Calculated properties

FeZrO<sub>3</sub> (R-3, no. 148); PBE+U; lattice constant a 5.460 Å; lattice constant c 14.23 Å
ordered Na<sub>0.5</sub>Li<sub>0.5</sub>TaO<sub>3</sub> (R3, no. 146); DFT (PBE) (remark: doubtful); mean electron mass 2.62 m_e
TaMoN<sub>2</sub> (P3m1, no. 156); DFT (PBE) (remark: doubtful: it includes the strain energy of another functional's geometry); energy of formation -0.42 eV/atom
Y2O3 (P21/m), +0.75% biaxial strain in the (010) plane; GLLB-SC; calculated smallest direct gap 5.882 eV; vs measured: unstrained Y2O3 (cubic, Ia-3): band gap 5.6 eV
Li<sub>2</sub>MnFeO<sub>4</sub> (P2, no. 3); LDA+U; largest spin moment on one atom 3.753 μB
TiPt<sub>2</sub>Al<sub>3</sub> (P-3m1, no. 164); DFT (PBE); energy of formation -0.56 eV/atom
antifluorite magnesium stannide (Fm-3m, no. 225); vdW-DF-cx; volume 26.2 Å³/atom; vs measured: volume 25.80 Å³/atom (diffraction)
tetragonal strontium titanate, [001] axis strained uniaxially by +2%; PBEsol+U; volume 12.2 Å³/atom; vs measured: unstrained SrTiO3 (I4/mcm): volume 11.84 Å³/atom (diffraction)
ordered Si<sub>0.5</sub>Ge<sub>0.5</sub> (Imm2, no. 44), biaxially strained by -0.75% in the (100) plane; DFT (PBEsol); calculated band gap 0.35 eV; vs measured: Si0.5Ge0.5 (alloy, amorphous): optical gap 1.45 eV (film, hydrogenated a-Si,Ge:H, about 50 at.% Ge, glow discharge, Tauc plot)
GaSBr (Pmmn, no. 59); r2SCAN meta-GGA (remark: doubtful); mean electron mass 0.65 m_e
ordered Hf<sub>0.25</sub>Ti<sub>0.75</sub>O<sub>2</sub> (C2/m, no. 12), [001] axis strained uniaxially by -0.75%; HSE06 hybrid DFT; calculated smallest direct gap 3.429 eV
HgGaSe<sub>2</sub> (I-42m, no. 121); MACE-MPA-0 (machine-learned potential); energy of formation -0.24 eV/atom
RbNaGeAs<sub>2</sub> (Ima2, no. 46), at the lattice parameters of KNaGeAs<sub>2</sub>; HSE06@PBE; calculated smallest direct gap 1.453 eV
aluminum nitride (F-43m, no. 216), biaxially strained by +1% in the (111) plane; DFT (PBE); mean electron mass 0.38 m_e
BaB2SnO6 (R-3); MACE-MPA-0 (machine-learned potential); energy of formation -2.56 eV/atom
PtNi<sub>2</sub> (I4/mmm, no. 139), [110] axis strained uniaxially by +0.8%; DFT (PBE); density of states within about 0.2 eV of the Fermi level 1.566 states/eV per atom; mean Fermi velocity 2.839 10⁵ m/s; spin polarisation near the Fermi level -69.88 %; largest spin moment on one atom 0.708 μB; energy relative to the unstrained cell 0.375 meV/atom; uniaxial stress, positive in tension 1.387 GPa